{"compound": "RhCo", "space_group": "P-3m1, no. 164", "method": "DFT-r2SCAN", "formation energy per atom [eV atom⁻¹]": 0.0}
{"compound": "CuGeSiP3", "space_group": "Cm", "system": "(010) surface, 3.7 Å film", "method": "DFT-r2SCAN", "γ_surf [J m⁻²]": 0.7}
{"compound": "Cs2AuH5", "space_group": "I4mm, no. 107", "system": "(1 0 0) facet, 15.5-Å-thick slab", "method": "DFT-HSE06", "γ_surf [J m⁻²]": 0.1}
{"compound": "Ca3MgO4", "space_group": "Cmmm, no. 65", "system": "Se_{O} (next to 5 Ca and 1 Mg), 1 out of 16", "method": "DFT-HSE06", "theoretical widest gap in the density of states around EF [eV]": 4.621, "theoretical energy gap between occupied and unoccupied states [eV]": 4.621}
{"compound": "Ba5Pd2Sn", "space_group": "Fmmm, no. 69", "system": "Sr_{Ba} (site 3 of 3), 1 out of 20", "method": "DFT-PBEsol", "unit-cell parameter a [angstrom]": 12.08, "unit-cell parameter b [angstrom]": 12.03, "lattice constant c [angstrom]": 15.67, "mean distance between the dopant and its 3 nearest neighbours [angstrom]": 3.266, "lattice volume change on a per-atom basis [%]": -0.700}
{"compound": "Pt7In", "space_group": "Fm-3m, no. 225", "system": "Ag_{In}, 1 out of 4", "method": "DFT-HSE06", "D(E) averaged from about 0.4 eV below to about 0.4 eV above EF [states/eV per atom]": 0.804}
{"compound": "Ti5CrC2N4", "space_group": "P1, no. 1", "system": "neutral V_{C} (next to 2 Cr and 4 Ti), 24-atom simulation cell", "method": "PBEsol+DMFT", "largest long-lived d-shell local moment in the paramagnetic state [Bohr magnetons]": 1.936, "maximum instantaneous local moment of a d shell [Bohr magnetons]": 2.597}
{"compound": "MnFe6Al5", "space_group": "Cmmm, no. 65", "system": "(0 1 0) facet, 12.0-Å-thick slab", "method": "PBEsol+DMFT", "largest long-lived d-shell local moment in the paramagnetic state [Bohr magnetons]": 2.201, "maximum instantaneous local moment of a d shell [Bohr magnetons]": 2.739}
{"compound": "HfNbTi2C4", "space_group": "Cm, no. 8", "method": "DFT-PBEsol", "bulk modulus B [GPa]": 273}
{"compound": "BaCaAu2As2", "space_group": "P-3m1, no. 164", "system": "neutral Ba_{i}, 24-atom host supercell, chemical potentials taken from the elemental phases", "method": "DFT-HSE06", "remark": "doubtful: it includes the strain energy of another functional's geometry", "E_f [eV]": 2.5}
{"compound": "LaPd4Al", "space_group": "Cmmm, no. 65", "system": "Hf_{La}, 1 out of 6", "method": "rev-vdW-DF2", "D(E) averaged from about 0.4 eV below to about 0.4 eV above EF [states/eV per atom]": 0.404}
{"compound": "Ga4Al2PBi5", "space_group": "R3, no. 146", "method": "DFT-r2SCAN", "ρ [g/cm^3]": 6.554, "average nearest-neighbour interatomic distance [angstrom]": 2.592, "unit-cell parameter a [angstrom]": 7.566, "lattice constant c [angstrom]": 21.60, "average distance between Bi and its 4 nearest neighbours [angstrom]": 2.742}
{"compound": "AlB2-type yttrium diboride", "method": "PET-MAD-S 1.6 (machine-learned potential)", "formation energy per atom [eV atom⁻¹]": -0.7}
{"compound": "MnRuBi4", "space_group": "P2/m", "method": "MACE-MPA-0 (machine-learned potential)", "formation energy per atom [eV atom⁻¹]": 0.1}
{"compound": "MgPb4Se5", "space_group": "C2/m, no. 12", "system": "(1 1 0) facet, 12.0-Å-thick slab", "method": "DFT-HSE06", "theoretical band gap Eg [eV]": 1.8}
{"compound": "L21 NbNi2Ga", "system": "(1 1 0) facet, 6.3-Å-thick slab", "method": "DFT-PBEsol", "D(E) averaged from about 0.2 eV below to about 0.2 eV above EF [states/eV per atom]": 0.938}
{"compound": "Hf3ZrN4", "space_group": "P-6m2, no. 187", "system": "S_{N} (next to 6 Hf), 1 out of 16", "method": "DFT-PBEsol", "remark": "doubtful", "substitution energy E_sub [eV]": 2.7}
{"compound": "Sr2SnO4", "space_group": "Cmce", "system": "Ir substituting for Sn, 1 in 4", "method": "DFT-HSE06", "theoretical widest gap in the density of states around EF [eV]": 1.618, "theoretical energy gap between occupied and unoccupied states [eV]": 1.618, "total spin moment ms of the cell [Bohr magnetons]": 1, "largest atomic spin magnetic moment [Bohr magnetons]": 0.584, "experiment": "undoped Sr2SnO4 (Cmce): optical gap = 4.6 eV (roughly, at an unstated temperature, by optical absorption)"}
{"compound": "Sr4SbTe2Cl", "space_group": "I4/mmm, no. 139", "system": "(1 0 0) facet, 6.5-Å-thick slab", "method": "PBEsol+D3(BJ)", "remark": "doubtful: it includes the strain energy of another functional's geometry", "γ_surf [J m⁻²]": 0.6}
{"compound": "CsLiHgF6", "space_group": "P312, no. 149", "method": "DFT-PBEsol", "D(E) averaged from about 0.2 eV below to about 0.2 eV above EF [states/eV per atom]": 1.102}
{"compound": "CaCu2Si", "space_group": "P63/mmc", "system": "Ag substituting for Cu, 1 in 16", "method": "optB88-vdW", "remark": "doubtful", "D(E) averaged from about 0.4 eV below to about 0.4 eV above EF [states/eV per atom]": 0.347}
{"compound": "K8BC7", "space_group": "P2, no. 3", "system": "dopants far apart", "method": "DFT-HSE06", "unit-cell parameter a [angstrom]": 9.147, "unit-cell parameter b [angstrom]": 10.83, "lattice constant c [angstrom]": 9.144, "closest separation of the B atom pair [angstrom]": 5.353}
{"compound": "HfZrPdS6", "space_group": "P1, no. 1", "method": "DFT-PBEsol", "formation energy per atom [eV atom⁻¹]": -1.1}
{"compound": "niobium(III) oxide", "space_group": "R-3, no. 148", "method": "DFT-PBEsol", "volume per atom [Å3/atom]": 13}